Computed values

Within r2SCAN+SOC, Ba2RuPbS6 in P4/mmm is found to have a mean density of states in a window of roughly ±0.2 eV centred on EF of 0.372 states/eV per atom, a largest single-site spin moment (m_max) of 1.999 Bohr magnetons and a maximum absolute site-resolved orbital moment m_orb of 0.067 Bohr magnetons. Sc4GaC2Pb in P-6m2, no. 187 was studied in DFT-HSE06, where its elastic stiffness constant C33 equals 210.7 GPa, its elastic stiffness constant C44 equals 56.62 GPa, its Voigt-Reuss-Hill Poisson ratio ν_VRH equals 0.214, its isotropic aggregate VP equals 5.792 km/s, its polycrystalline shear wave velocity equals 3.492 km/s and its θD from the mean sound velocity equals 438.8 K. C8H24N6NiO4 in P-1, no. 2 was studied in r2SCAN+rVV10, where its mean atomic volume equals 7.7 Å³ per atom. When it is measured, the volume is 8.43 Å³/atom (296 K, diffraction). Within LDA+U, CdGa2S2Se2 in P1 is found to have a computed band gap of 1.52 eV. Experiment gives CdGa2S2Se2 (phase not stated) a band gap of 2.67 eV (300 K, direct, absorption). CsRb3Cu2Sn2 in Pm, no. 6 (biaxial ε∥ = +1%, (010) plane) was studied in HSE03, where its computed band gap equals 0.00 eV. Within DFT-PBEsol, MgTiN2 in P3m1, no. 156 (remark: doubtful) is found to have a conduction-band effective mass of 1.10 m₀. CrB-type ScSi in Cmcm (+2% biaxial strain in the (100) plane) was studied in PET-OMAD-S (machine-learned potential), where its mean atomic volume equals 18.1 Å³ per atom. Within DFT-r2SCAN, PdSn3 in Pmmn (-0.5% biaxial strain in the (001) plane) is found to have a strain-induced change in total energy of 0.432 meV per atom and an average in-plane normal stress (+ tensile, − compressive) of -0.453 GPa. Within MACE-MPA-0 (machine-learned potential), Ag4Hg2Si2SeSTe6 in P1 is found to have a GH of 10.79 GPa, an aggregate Young's modulus Y (VRH) of 29.28 GPa, a Voigt-Reuss-Hill Poisson ratio ν_VRH of 0.357, an isotropic aggregate VP of 2.856 km/s, a polycrystalline shear wave velocity of 1.347 km/s and a θD from the mean sound velocity of 143.9 K. Pb2Sn3O8 in C2/m, no. 12 was studied in DFT-PBEsol (remark: without LO-TO splitting), where its maximum zone-center phonon frequency (no LO-TO splitting) equals 582 1/cm. ZrSi3C2Ge2 in P-4m2, no. 115 was studied in PET-MAD-S 1.6 (machine-learned potential), where its elastic stiffness constant C11 equals 243.5 GPa, its elastic stiffness constant C12 equals 42.17 GPa, its elastic stiffness constant C13 equals 78.99 GPa, its elastic stiffness constant C33 equals 339.5 GPa and its elastic stiffness constant C44 equals -53.71 GPa. URhAl in P-62m (+2.25% uniaxial strain along [0001], other dimensions held) was studied in TM, where its magnetization M equals 0.68 μB/atom. Measurements on URhAl (P-62m) find a net moment of 0.35 μB/atom (at 2 K, by magnetometry, on a single crystal). antiperovskite Sr3SnO (-3% (001) biaxial strain, out-of-plane dimension fixed) was studied in DFT-r2SCAN, where its reflectivity at 589 nm equals 32.77 %, its index of refraction n for 589 nm light equals 3.149, its extinction coefficient κ (λ = 589 nm) equals 1.234, its index of refraction n for 193 nm light equals 1.012 and its extinction coefficient κ (λ = 193 nm) equals 1.395. Within TASK, MgAg2SnSe4 in I-42m is found to have a reciprocal of the direction-averaged inverse hole effective mass of 0.406 m₀. Ni2Ge in P-62m (-2% biaxial strain in the (0001) plane) was studied in DFT-r2SCAN, where its mean atomic volume equals 11.7 Å³ per atom. Mn2Ir in Fd-3m, no. 227 was studied in DFT-r2SCAN (remark: doubtful), where its mean atomic volume equals 11.9 Å³ per atom. Within BLYP, Au6In5 in C2/m, no. 12 (under uniaxial strain of -4.5% in the [100] direction) is found to have a computed band gap of 0.00 eV. MnTiVSe4 in Cm, no. 8 (↑↓↑↓ spin order) was studied in DFT-r2SCAN, where its largest single-site spin moment (m_max) equals 4.320 Bohr magnetons. MoAlO2 in R-3m, no. 166 (under 12 GPa) was studied in PET-OMAD-S (machine-learned potential), where its mean atomic volume equals 10.3 Å³ per atom. CrPt in Pmma, no. 51 (biaxial ε∥ = -2%, (001) plane) was studied in DFT-r2SCAN, where its mean density of states in a window of roughly ±0.4 eV centred on EF equals 0.979 states/eV per atom, its largest single-site spin moment (m_max) equals 3.023 Bohr magnetons, its strain-induced change in total energy equals 12.34 meV per atom and its average in-plane normal stress (+ tensile, − compressive) equals -7.126 GPa. In experiments on unstrained CrPt (P4/mmm), the ordered moment is 2.24 μB (for Cr, neutron diffraction). Within r2SCAN-L, Co4Mn3Fe in Im-3m is found to have a magnetization M of 2.13 μB/atom. Zr4MoN5 in R-3m was studied in MACE-MPA-0 (machine-learned potential), where its wavenumber of the lowest-lying optical phonon at the Brillouin zone centre (negative if imaginary) equals 39.84 1/cm. Within vdW-DF3-opt1, Cu2C2N2SeS in P3m1, no. 156 is found to have a computed minimum direct band gap of 1.698 eV. Within vdW-DF3-opt2, Li3NbSeTe3 in R3m, no. 160 is found to have a reciprocal of the direction-averaged inverse hole effective mass of 0.997 m₀. C10H10Br2N2 in P-1 (at 3 GPa) was studied in HSE06+D3(BJ), where its mean atomic volume equals 9.9 Å³ per atom. Within DFT (LDA), Zr4In2AlGa in Cmmm, no. 65 (biaxial ε∥ = +2%, (001) plane) is found to have a mean density of states in a window of roughly ±0.4 eV centred on EF of 0.718 states/eV per atom. Within HSE06+D3, C10H5Cl2NO2 in P-1, no. 2 (under 3 GPa) (remark: doubtful) is found to have a conduction-band effective mass of 4.80 m₀. Within PBEsol+DMFT, Rh21NiPt2 in Immm, no. 71 is found to have a largest local d moment surviving at long times in the paramagnet of 0.314 Bohr magnetons, a max. instantaneous d moment of 1.329 Bohr magnetons and a quasiparticle mass enhancement of 1.277. NbWRuCu5 in Pmm2, no. 25 was studied in WC, where its computed band gap equals 0.00 eV. Within DFT-HSE06, KTlCdSnSe4 in I222 is found to have a computed minimum direct band gap of 2.786 eV. Cd3ZnSe4 in P-43m, no. 215 (in the Cd3ZnS4 lattice) was studied in DFT (LDA), where its computed minimum direct band gap equals 0.777 eV. SrCaMgGa7 in P-4m2, no. 115 was studied in PET-OMat-S (machine-learned potential), where its E_f equals -0.39 eV atom⁻¹.